Computed values

With HSE06@PBE, we obtain for a 2D sheet of ordered Mo0.5W0.5Se2 in C2/m (2 layers) a computed Eg (direct) of 1.804 eV. Experiment gives bulk Mo0.5W0.5Se2 (alloy, P63/mmc) a smallest direct gap of 1.6 eV (80 K, reflectance).

Calculations on ordered Sn0.5Ge0.5 in P6_3mc with DFT-PBEsol yield a DOS within ~0.4 eV of EF of 0.083 states/eV per atom, a shear modulus (VRH average) of 31.77 GPa, a Young's modulus (Voigt–Reuss–Hill average) of 79.44 GPa, an elastic stiffness constant C11 of 99.71 GPa, an elastic stiffness constant C12 of 34.75 GPa and an elastic stiffness constant C13 of 22.92 GPa.

With DFT-PBE, we obtain for indium at the tin position in PbSnSSe in R3m (1 in 7) (remark: doubtful) a substitutional energy of 0.1 eV.

With DFT-PBE, we obtain for a neutral nitrogen vacancy in Ge3N4 in I-43d (28-atom cell, N-rich) (remark: doubtful: it includes the strain energy of another functional's geometry) an E_f of 2.1 eV.

With PET-OMat-S (machine-learned potential), we obtain for Fe3NiO4 in Pm-3m a polycrystalline transverse sound velocity of 2.607 km s⁻¹ and a Debye temperature (elastic) of 402.0 K.

Calculations on NbMnP in Pnma with DFT-PBEsol yield a mean atomic volume of 13 A^3/atom.

Calculations on lead at the gallium position in ordered Ga0.5Al0.5 in Aem2 (1 in 16) with optB88-vdW (remark: doubtful: it includes the strain energy of another functional's geometry) yield a substitutional energy of 0.9 eV.

With MACE-MPA-0 (machine-learned potential), we obtain for a neutral oxygen vacancy (site 2 of 2) in Na2CdSiO4 in C222_1 (32-atom cell, from the pure elements) an E_f of 4.9 eV.

Calculations on inverse spinel Cd2SnO4 in Imma with HSE06@PBE yield a computed bandgap energy of 1.8 eV.

With revTPSS, we obtain for Fe2Co3Ni3 in P-4m2 a DOS within ~0.4 eV of EF of 0.785 states/eV per atom, a spin polarisation of the electronic states near the Fermi level of -55.37 % and a max. atomic spin moment ms of 2.798 Bohr magnetons.

Calculations on NaSc3HgSb2As2 in Cmm2 with PBE0 yield a computed bandgap energy of 1.5 eV.

With DFT (r2SCAN), we obtain for a (100)-oriented HfSnO4 surface in Cmmm (13.4 Å film) an ionization energy of 7.8 eV.